PBEsol run on V-Pt compound VPt3 (P21/m, No. 11) finished: E_form = -0.48 eV atom⁻¹; vs experimental value: VPt3 (I4/mmm): formation enthalpy = -110 kJ/mol (direct synthesis calorimetry at 1473 K)
PBEsol run on ordered BaLaSb0.25As0.75 (Amm2, No. 38) (remark: doubtful: it relaxed to a cell whose proportions differ from the given one's by over 8%) finished: E_form = -0.94 eV atom⁻¹